{"formula": "Sr₂ZrRuO₆", "sg": "C2/m", "xc": "MACE-MPA-0 (machine-learned potential)", "remark": "without LO-TO splitting", "highest Γ-point phonon frequency [cm⁻¹]": 715}
{"formula": "LiI", "sg": "P6₃mc", "xc": "optB88-vdW", "remark": "without LO-TO splitting", "highest Γ-point phonon frequency [cm⁻¹]": 309, "observed": "LiI (Fm-3m): highest zone-centre phonon 144 cm⁻¹ (film, far-infrared transmission)"}
{"formula": "Na₂Ca₆BiSbO₁₂", "sg": "R3̄", "xc": "SevenNet-l3i5 (machine-learned potential)", "remark": "without LO-TO splitting", "highest Γ-point phonon frequency [cm⁻¹]": 623}
{"formula": "zincblende Si₀.₅Ge₀.₅", "sg": "F4̄3m", "xc": "PBEsol", "remark": "without LO-TO splitting", "highest Γ-point phonon frequency [cm⁻¹]": 409, "observed": "Si0.5Ge0.5 (diamond-type random alloy, Fd-3m): highest zone-centre phonon 490 cm⁻¹ (film, 300 K, Raman scattering)"}
{"formula": "B2 CoFe", "case": "under biaxial strain of -3.6% in the (001) plane", "xc": "PBEsol", "remark": "without LO-TO splitting", "highest Γ-point phonon frequency [cm⁻¹]": 261}
{"formula": "zincblende TiC", "xc": "PBE", "remark": "without LO-TO splitting", "highest Γ-point phonon frequency [cm⁻¹]": 547}
{"formula": "Cd₃ZnS₃Se", "sg": "Pm", "xc": "PET-MAD-S 1.6 (machine-learned potential)", "remark": "without LO-TO splitting", "highest Γ-point phonon frequency [cm⁻¹]": 304}
{"formula": "Zn₂PBr", "sg": "R3m", "case": "under biaxial strain of -1% in the (0001) plane", "xc": "PET-MAD-S 1.6+D3(BJ) (machine-learned potential)", "remark": "without LO-TO splitting", "highest Γ-point phonon frequency [cm⁻¹]": 387}
{"formula": "CuPt-ordered Ga₀.₅Al₀.₅As", "sg": "R3m", "case": "+3% strain along the [11̄00] axis, no transverse cell relaxation", "xc": "GFN1-xTB (tight binding)", "remark": "without LO-TO splitting", "highest Γ-point phonon frequency [cm⁻¹]": 311}
{"formula": "Li2MgSn", "sg": "Fm-3m", "case": "on the lattice of Li2MgPb", "xc": "PET-MAD-S 1.6 (machine-learned potential)", "remark": "without LO-TO splitting", "highest Γ-point phonon frequency [cm⁻¹]": 321}
{"formula": "WPCl", "case": "2D sheet, in-plane strain: +2%, biaxial", "xc": "PBEsol", "remark": "without LO-TO splitting", "highest Γ-point phonon frequency [cm⁻¹]": 390}
{"formula": "hcp Zr", "xc": "MACE-MPA-0 (machine-learned potential)", "remark": "without LO-TO splitting", "highest Γ-point phonon frequency [cm⁻¹]": 108}
{"formula": "YAgOS", "sg": "P3m1", "xc": "PBEsol", "remark": "without LO-TO splitting", "highest Γ-point phonon frequency [cm⁻¹]": 479}
{"formula": "VSe₂", "case": "2D sheet, in-plane strain: +1%, biaxial", "xc": "SevenNet-0 (machine-learned potential)", "remark": "without LO-TO splitting", "highest Γ-point phonon frequency [cm⁻¹]": 274}
{"formula": "LaLuO₃", "sg": "P3m1", "case": "under biaxial strain of +2.4% in the (0001) plane", "xc": "PBE", "remark": "without LO-TO splitting", "highest Γ-point phonon frequency [cm⁻¹]": 517}
{"formula": "CsCaHfNbO6", "sg": "F-43m", "xc": "MACE-MPA-0 (machine-learned potential)", "remark": "without LO-TO splitting", "highest Γ-point phonon frequency [cm⁻¹]": 791}
{"formula": "YScGa4Al2N8", "sg": "I-4m2", "xc": "PET-OMAD-S (machine-learned potential)", "remark": "without LO-TO splitting", "highest Γ-point phonon frequency [cm⁻¹]": 701}
{"formula": "3C-SiC", "sg": "F-43m", "case": "+3% biaxial strain in the (001) plane", "xc": "PBE", "remark": "without LO-TO splitting", "highest Γ-point phonon frequency [cm⁻¹]": 743, "observed": "unstrained SiC (3C (zinc blende), F-43m): highest zone-centre phonon 797.5 cm⁻¹ (292 K, FTIR reflectance)"}
{"formula": "BaCaZrTiO₆", "sg": "F4̄3m", "xc": "SevenNet-l3i5+D3(BJ) (machine-learned potential)", "remark": "without LO-TO splitting", "highest Γ-point phonon frequency [cm⁻¹]": 830}
{"formula": "cubic perovskite KNbO₃", "case": "under biaxial strain of -0.75% in the (110) plane", "xc": "SevenNet-0+D3(BJ) (machine-learned potential)", "remark": "without LO-TO splitting", "highest Γ-point phonon frequency [cm⁻¹]": 490, "observed": "unstrained KNbO3 (cubic, Pm-3m): highest zone-centre phonon 826 cm⁻¹ (710 K, LO3 mode, IR reflectance)"}
{"formula": "ZrSiC₂", "sg": "P6₃mc", "case": "-2.25% strain along the [0001] axis, no transverse cell relaxation", "xc": "r²SCAN", "remark": "without LO-TO splitting", "highest Γ-point phonon frequency [cm⁻¹]": 858}
{"formula": "HfZrSn₂O₈", "sg": "Pmmm", "xc": "PBE", "remark": "without LO-TO splitting", "highest Γ-point phonon frequency [cm⁻¹]": 751}
{"formula": "Ag2GaBC2", "sg": "P-6m2", "xc": "SevenNet-0 (machine-learned potential)", "remark": "without LO-TO splitting", "highest Γ-point phonon frequency [cm⁻¹]": 728}
{"formula": "TaCu", "sg": "Cmmm", "case": "same cell size and shape as TaAg", "xc": "PBE", "remark": "without LO-TO splitting", "highest Γ-point phonon frequency [cm⁻¹]": 110}
{"formula": "SnGeSeTe", "sg": "R3m", "case": "+3% strain along the [0001] axis, no transverse cell relaxation", "xc": "PBE", "remark": "without LO-TO splitting", "highest Γ-point phonon frequency [cm⁻¹]": 168}
{"formula": "CdI2-type HfTe₂", "xc": "rev-vdW-DF2", "remark": "without LO-TO splitting", "highest Γ-point phonon frequency [cm⁻¹]": 178}
{"formula": "ordered Mg₀.₇₅Zn₀.₂₅O", "sg": "Cmmm", "xc": "PBE", "remark": "without LO-TO splitting", "highest Γ-point phonon frequency [cm⁻¹]": 546}
{"formula": "WMo", "sg": "Cmmm", "case": "+2% biaxial strain in the (100) plane", "xc": "PET-OMat-S (machine-learned potential)", "remark": "without LO-TO splitting", "highest Γ-point phonon frequency [cm⁻¹]": 218}
{"formula": "rock-salt ZrN", "sg": "Fm-3m", "xc": "RPBE", "remark": "without LO-TO splitting", "highest Γ-point phonon frequency [cm⁻¹]": 465}
{"formula": "WRuN₂", "sg": "P3m1", "xc": "PBEsol", "remark": "without LO-TO splitting", "highest Γ-point phonon frequency [cm⁻¹]": 730}
{"formula": "Mo₃S₄Se₂", "case": "2D sheet, in-plane strain: +0.5%, biaxial", "xc": "SevenNet-0 (machine-learned potential)", "remark": "without LO-TO splitting", "highest Γ-point phonon frequency [cm⁻¹]": 422}
{"formula": "ordered Ge₀.₂₅Si₀.₇₅", "sg": "R3m", "case": "under biaxial strain of -3% in the (0001) plane", "xc": "PBE", "remark": "without LO-TO splitting", "highest Γ-point phonon frequency [cm⁻¹]": 511, "observed": "Ge0.25Si0.75 (diamond-type random alloy, Fd-3m): highest zone-centre phonon 502 cm⁻¹ (film, 300 K, Raman scattering)"}